Computed values

Formula, Symmetry, System, Functional, Remark, Result, measured
orthorhombic ordered Ge0.5Sn0.5O2, Cmmm, -, MACE-MPA-0 (machine-learned potential), -, formation energy -1.8 eV/atom, -
rhombohedral ordered Sn0.3Si0.7, R3m, "biaxial ε∥ = -2.4%, (0001) plane", GFN1-xTB (tight binding), -, "energy relative to the unstrained cell 12.51 meV/atom; mean in-plane stress, positive in tension -3.426 GPa", -
orthorhombic ordered In0.5Al0.5As0.5Sb0.5, Pmm2, "ε_biax = +1% in the (001) plane, all other strains zero", PET-MAD-S 1.6 (machine-learned potential), -, lowest optical phonon at the zone centre (negative if imaginary) 60.29 cm⁻¹, -
Sc3GaO6, R3, -, DFT-PBE, -, volume 11 Å³/atom, -
trigonal S1 Se1 Sn1, P3m1, ordered P3m1 structure with 20% unlike-atom pairs, rev-vdW-DF2, -, energy relative to the P3m1 order with 40% unlike pairs -0.104 meV/atom, -
tetragonal Co4 Ni5 V1, P4/mmm, -, DFT-PBEsol, -, net magnetic moment 0.8 μB/atom, -
Ni2MnIn, Fm-3m, "-2.4% biaxial strain in the (001) plane, other dimensions held", DFT-PBE, -, "density of states within about 0.2 eV of the Fermi level 0.669 states/eV per atom; mean Fermi velocity 4.557 10⁵ m/s; spin polarisation near the Fermi level -33.89 %; largest spin moment on one atom 3.382 μB; energy relative to the unstrained cell 15.62 meV/atom; mean in-plane stress, positive in tension -7.747 GPa", "unstrained Ni2MnIn (Fm-3m): ordered moment = 3.7 μB (for Mn, 15 K, XMCD)"
β-Si3N4, P63/m, -1.5% biaxial strain in the (0001) plane, HSE06@PBE, -, calculated band gap 5.4 eV, unstrained Si3N4 (amorphous): band gap = 5.0 eV (stoichiometric)
Ba2ZrTiO6, P4/mmm, -2% uniaxial strain along [110], DFT-PBEsol, -, lattice constant a 5.706 Å; lattice constant c 4.121 Å; density 6.310 g/cm³; mean distance to the nearest neighbour 2.162 Å; shortest distance from Ti to its first shell of neighbours 1.923 Å; longest distance from Ti to its first shell of neighbours 2.060 Å, -
tetragonal ordered Ba0.5Sr0.5F2, P4/nmm, "biaxial ε∥ = -0.5%, (001) plane", DFT-PBEsol, -, lowest optical phonon at the zone centre (negative if imaginary) 64.75 cm⁻¹; mean electronic relative permittivity 2.363; long-wavelength refractive index (mean over directions) 1.537; birefringence (extraordinary less ordinary index) 0.005, -
monoclinic Co1 Cu3 F6, P2_1/c, -, PBE+U, -, lattice constant a 5.364 Å; lattice constant b 5.089 Å; lattice constant c 10.44 Å; β of the conventional cell 117.2 °, -
trigonal ordered In0.75Ga0.25Te0.25Se0.75, P3m1, -, PET-MAD-S 1.6+D3(BJ) (machine-learned potential), without LO-TO splitting, highest zone-center phonon frequency 258 cm-1, -